Calculated properties

| compound | space group | case | method | result | observed |
|---|---|---|---|---|---|
| monoclinic SrCaCdS$_{3}$ | C2/c, monoclinic | - | PBEsol | density 4.069 g cm⁻³; average nearest-neighbor distance ⟨d$_{NN}$⟩ 2.760 Å; cell length a 7.000 Å; unit-cell edge length b 11.92 Å; cell parameter along the c axis 6.990 Å; ∠(a, c) of the conventional cell 109.8 degrees | - |
| antiperovskite Ca$_{3}$SnO | Pm$\bar{3}$m, cubic | - | r²SCAN | cell length a 4.818 Å; density 3.786 g cm⁻³; average nearest-neighbor distance ⟨d$_{NN}$⟩ 2.608 Å; shortest bond length from Sn to its first coordination sphere 3.407 Å; maximum first-shell Sn–neighbour separation r$_{max}$ 3.407 Å | a = 4.83 Å (cubic antiperovskite) |
| trigonal LaAu$_{2}$AgAl$_{2}$ | P$\bar{3}$m1, trigonal | on the lattice of SrAu2AgAl2 | AM05 | electronic density of states near the Fermi level (within about 0.2 eV) 0.522 states/eV per atom | - |
| YTiN2 | R-3m | - | HSE03 | electronic density of states near the Fermi level (within about 0.2 eV) 0.264 states/eV per atom; average Fermi velocity 6.956 10⁵ m/s | - |